| crystal | space group | case | theory | bulk modulus B0 [GPa] | experimental value |
|---|---|---|---|---|---|
| K2Mg2(CO3)3 | P63/mmc, no. 194 | - | r2SCAN+rVV10 | 81 | - |
| Tl2PbSnS4 | P21, no. 4 | - | r2SCAN+rVV10 | 32 | - |
| Cs5AuP2 | R-3m, no. 166 | - | r2SCAN+rVV10 | 21 | - |
| BaAl2Si2 | P-3m1, no. 164 | - | DFT (r2SCAN) | 60 | - |
| LaNi2Al5 | Immm, no. 71 | - | DFT (r2SCAN) | 101 | - |
| RbAlF4 | P4/mmm | - | r2SCAN+rVV10 | 69 | - |
| Sc2PtIn8 | P4/mmm, no. 123 | - | DFT (r2SCAN) | 74 | - |
| KBS2 | C2/c, no. 15 | - | DFT (r2SCAN) | 24 | - |
| LiAg2Al | Fm-3m, no. 225 | - | DFT (r2SCAN) | 82 | - |
| ScAlO3 perovskite | - | - | DFT (r2SCAN) | 229 | bulk modulus 218 GPa (isothermal equation of state from diffraction to 5.2 GPa) |
| Mn2Co2N | P4/mmm, no. 123 | - | DFT (r2SCAN) | 132 | - |
| CsAgZrTe3 | Cmcm | - | r2SCAN+rVV10 | 29 | - |
| ZrPd2 | I4/mmm, no. 139 | - | DFT (r2SCAN) | 161 | - |
| In2S3 | R-3c, no. 167 | - | DFT (r2SCAN) | 83 | In2S3 (I41/amd): bulk modulus 57 GPa (powder, 300 K, synchrotron X-ray diffraction in a diamond anvil cell) |
| Li5Be4N3 | R-3m | - | DFT (r2SCAN) | 61 | - |
| KPt3B2 | P6/mmm | - | DFT (r2SCAN) | 175 | - |
| HfAu2 | I4/mmm, no. 139 | non-spin-polarized | DFT (r2SCAN) | 170 | - |
| LiNiCuGa | F-43m, no. 216 | - | DFT (r2SCAN) | 118 | - |
| YNi2Si | P63/mmc | - | DFT (r2SCAN) | 122 | - |
| NpAu2Ge2 | C2/m, no. 12 | - | DFT (r2SCAN) | 97 | - |
| Al3BC3 | P63/mmc, no. 194 | - | DFT-PBE | 148 | Al3BC3 (phase not stated): bulk modulus 123 GPa (ceramic) |
| GdCo4B4 | P42/n, no. 86 | - | DFT (r2SCAN) | 225 | - |
| Re6BeB2 | Pbcn, no. 60 | - | DFT (r2SCAN) | 381 | - |
| EuZr4S5 | P-6m2 | - | DFT (r2SCAN) | 122 | - |
| HfOsP | P-62m, no. 189 | - | DFT (r2SCAN) | 253 | - |
| LiLuGe | P-62m, no. 189 | - | DFT (r2SCAN) | 68 | - |
| YbLuGa4Al2 | P4/mmm, no. 123 | - | DFT (r2SCAN) | 78 | - |
| LaAu2 | P6/mmm | no spin | DFT (r2SCAN) | 81 | - |
| KSb(PO4)2 | C2/m, no. 12 | - | DFT (r2SCAN) | 42 | - |
| YNiGa | P-62m, no. 189 | - | DFT (r2SCAN) | 102 | - |
| RbRhOF4 | C2/m | - | r2SCAN+rVV10 | 47 | - |
| GdRu6P4 | P-6m2, no. 187 | - | DFT (r2SCAN) | 247 | - |